| Formula | Space group | System | Method | Remark | Result | expt. |
|---|---|---|---|---|---|---|
| silicon carbide | P3m1 | - | rMS-RPBEl | - | onset of strong absorption (10 per μm) 4.741 eV; reflectance at 589 nm 21.34 %; refractive index at 589 nm 2.717; extinction coefficient at 589 nm 0.000; refractive index at 193 nm 3.919; extinction coefficient at 193 nm 1.528 | SiC (phase not stated): refractive index 2.67 (at 589 nm) |
| vanadium pentoxide | C2/m | - | HSE06 | doubtful: it relaxed to a cell whose proportions differ from the given one's by over 8% | computed widest gap near the Fermi level 3.628 eV; computed gap between filled and empty levels 3.628 eV | V2O5 (layered bulk V2O5, Pmmn): optical gap 2.35 eV (optical measurement from earlier literature) |
| Pd2Ti | C2/m | - | PBEsol | doubtful: it relaxed to a cell whose proportions differ from the given one's by over 8% | density of states within about 0.4 eV of the Fermi level 0.646 states/eV per atom | - |
| YInSn | P3m1 | - | r2SCAN | - | lattice constant a 4.559 Å; lattice constant c 4.575 Å; density 6.501 g/cm³; mean distance to the nearest neighbour 2.952 Å; shortest distance between two atoms 2.866 Å | - |
| Gd2S3 | Pnma | Se substituting for S (site 3 of 3), 1 in 24 | r2SCAN | - | net spin moment of the cell 112 μB; largest spin moment on one atom 6.767 μB | - |
| Cu3CsS2 | P-3m1 | chlorine at the sulfur position, 1 in 12 | PBEsol | - | substitution energy 1.44 eV | - |
| NiSr2Ge(11-20) surface | R3m | 4.2 Å film | MACE-MPA-0 (machine-learned potential) | - | surface energy 0.56 J/m2 | - |
| InPt6Cr | P4/mmm | copper at the chromium position, 1 in 4 | PBEsol | - | substitution energy 0.49 eV | - |
| TiSrF5 | C2/c | neutral titanium vacancy, 28-atom cell | r2SCAN+rVV10 | - | net spin moment of the cell 0.000 μB; largest spin moment on one atom 0.000 μB | - |
| Lu2O2Se | P63/mmc | - | MACE-MPA-0 (machine-learned potential) | - | shear modulus (Hill average) 68.17 GPa; Young's modulus (Hill average) 172.0 GPa; elastic constant C11 217.2 GPa; elastic constant C12 94.47 GPa; elastic constant C13 64.21 GPa; elastic constant C33 207.1 GPa | - |
| AlCoIrTa | R3m | neutral iridium vacancy, 32-atom cell, from the pure elements | PBEsol | - | defect formation energy 2.73 eV | - |
| In3Ag2Au3 | P63/mcm | - | r2SCAN | - | lattice constant a 8.102 Å; lattice constant c 5.782 Å | - |
| CdBa2PoO6 | Fm-3m | nitrogen at the oxygen position, 1 in 24 | r2SCAN | - | substitution energy 5.18 eV | - |
| Na5RbAs2 | Immm | - | HSE06 | - | volume 32.0 Å³/atom | - |
| GaTa2C MAX phase | P63/mmc | manganese at the tantalum position, 1 in 16 | r2SCAN | - | lattice constant a 3.101 Å; lattice constant c 13.54 Å; mean distance from the doped site to its 3 nearest neighbours 2.147 Å; change in volume per atom -0.531 % | - |
| CuNi2Zr(100) surface | I4/mmm | 3.8 Å film | PBEsol | - | work function 3.96 eV | - |